- zincblende BP [F-43m, cubic], uniaxially strained by -2% along [110]: PBE+D3 (remark: doubtful) elastic strain energy 5.781 meV/atom, σ_uniaxial (tensile > 0) -8.134 GPa
- monoclinic TiGeSiN4 [Pm, monoclinic]: PET-OMAD-S+D3(BJ) (machine-learned potential) lowest zone-center optical phonon frequency (negative if imaginary) 97.82 cm⁻¹
- In4P3As [Cm]: GFN1-xTB (tight binding) ΘD (elastic) 239.7 K
- WMoTe4, sheet, +2% biaxial strain in its plane: PBE0@PBE VBM depth below vacuum 5.36 eV
- Ta4Ge3C [P-43m]: PBE DOS at the Fermi level 0.530 states/eV per atom
- NbReSSe3 [P3m1]: PBE+D3(BJ) V/N 19.7 Å³ per atom
- TlBr, freestanding sheet: HSE06 theoretical VBM–CBM gap 3.81 eV
- tetragonal ordered HgS0.5Se0.5 [P-4m2, tetragonal], under biaxial strain of +0.5% in the (001) plane: PBEsol0 theoretical VBM–CBM gap 0.60 eV
- Ni2AgSn [Fm-3m], +2.4% biaxial strain in the (111) plane: optB88-vdW DOS at the Fermi level 0.602 states/eV per atom, average electron speed at the Fermi level 5.988 10⁵ m/s
- CrB-type CaSi [Cmcm, orthorhombic]: PET-MAD-S 1.6 (machine-learned potential) V/N 23.8 Å³ per atom; vs experiment: volume = 24.22 Å³/atom (diffraction)
- monoclinic HfPtTe4 [P2/m, monoclinic]: rVV10 density of electronic states g(E) within roughly 0.2 eV on either side of the Fermi level 0.397 states/eV per atom
- tetragonal MnFeSb [P4/nmm, tetragonal]: PET-OMat-S (machine-learned potential) heat of formation 0.03 eV atom⁻¹